N12-SX gives a film with its surfaces parallel to the (110) planes of LiCl (lithium chloride) (approximately 12 Å thick) an EA of 1.7 eV.

N12 predicts that a (001)-oriented surface of cubic Ca2NF (calcium nitride fluoride) [Fd-3m] (t_film = 4.9 Å) has an EA of 1.4 eV.

DFT (LDA) predicts that orthorhombic MgInBr3 (001) [Pnma] (t_film = 15.1 Å) has an EA of 4.1 eV.

DFT-r2SCAN predicts that monoclinic K2SrCd2O4 (010) [C2/m] (t_film = 3.7 Å) has an EA of 1.4 eV.

DFT-r2SCAN predicts that delafossite ScAgO2 (11-20) [R-3m] (t_film = 9.6 Å) has an EA of 2.4 eV.

vdW-DF3-opt1 gives a neutral S vacancy (next to 1 Re and 2 Ta) in a sheet of TaMoReS6 (27-atom cell) an EA of 4.8 eV.

DFT-HSE06 gives trigonal InAl3As4 (11-20) [P3m1] (t_film = 6.1 Å) an EA of 4.2 eV.

mTASK gives hexagonal KSrSb (10-10) [P6_3/mmc] (t_film = 10.0 Å) an EA of 0.9 eV.

optPBE-vdW gives double perovskite La2NiTiO6 (010) (t_film = 8.3 Å) an EA of 4.5 eV.

DFT-PBEsol gives monoclinic MgCu2SiSSe3 (010) [Cm] (t_film = 11.9 Å) an EA of 4.0 eV.

DFT (LDA) gives tetragonal CsRbOsO4 (100) [I-4] (t_film = 16.6 Å) an EA of 3.5 eV.

HISS gives the (001) surface of YAgS2 [P-421m] (16.3 Å film) an EA of 3.1 eV.

HLE16 predicts that pseudobrookite-type iron dititanate (001) (t_film = 5.0 Å) has an EA of 5.4 eV.

r²SCAN+D3(BJ) predicts that a (100)-oriented surface of orthorhombic Ga2O3 (gallium oxide) [Pbcn] (t_film = 3.7 Å) has an EA of 4.4 eV. In experiments on Ga2O3 (C2/m), the electron affinity is 4 eV (single crystal, (100) face, photoemission spectroscopy).

DFT (LDA) gives tetragonal Tl4InBr5 (100) [I4/m] (t_film = 5.2 Å) an EA of 3.2 eV.

DFT-PBEsol gives Br-site I in a sheet of YFBr2 (substituted fraction x = 1/18) an EA of 3.7 eV.

HISS predicts that Se-site Cl in a sheet of TeSe2 (substituted fraction x = 1/24) (remark: doubtful) has an EA of 4.7 eV.

DFT-r2SCAN predicts that a 2D slab of TeAsCl (remark: doubtful) has an EA of 5.1 eV.

DFT-HSE06 gives monoclinic AgOF (010) [C2/m] (t_film = 7.2 Å) (remark: doubtful) an EA of 5.3 eV.

HSEsol predicts that rhombohedral Ti2Se3 (10-11) [R-3c] (t_film = 10.3 Å) has an EA of 4.9 eV.

DFT-r2SCAN predicts that a (100) film of Fr4OCl2 (about 14 Å thick (on the ordered crystal's own axes)) has an EA of 1.4 eV.

r²SCAN+D3(BJ)-ATM predicts that orthorhombic RbSr2TaO5 (010) [Immm] (t_film = 12.5 Å) has an EA of 2.6 eV.

vdW-DF-cx predicts that a 2D slab of monoclinic W2Mo3S10 [Cm] (number of layers: 1) has an EA of 4.3 eV.

HISS+SOC gives orthorhombic Cd2STe (010) [Pmc2_1] (t_film = 15.0 Å) an EA of 4.1 eV.

DFT (LDA) predicts that a 2D slab of InSe2 has an EA of 5.2 eV.

DFT-HSE06 predicts that orthorhombic CdHgSeTe (010) [Pmc2_1] (t_film = 7.7 Å) has an EA of 3.9 eV.

AM05 gives the (100) surface of PbSn4S5 [I4] (18.3 Å film) an EA of 3.4 eV.

TASK predicts that monoclinic MgCdS2 (010) [Cm] (t_film = 4.1 Å) has an EA of 2.3 eV.

HISS predicts that monoclinic BaAgVTe3 (010) [P2_1/m] (t_film = 8.5 Å) has an EA of 4.7 eV.

DFT-PBEsol predicts that a (0001)-oriented surface of rhombohedral CaIrO3 (calcium iridate) [R-3] (t_film = 9.7 Å) has an EA of 4.9 eV.

rVV10 predicts that a 2D slab of hexagonal YHBrI [P6_3mc] (3-layer) (remark: doubtful) has an EA of 2.9 eV.

DFT (LDA) gives a film with its surfaces parallel to the (010) planes of Cs2Se (cesium selenide) (approximately 10 Å thick) an EA of 1.3 eV.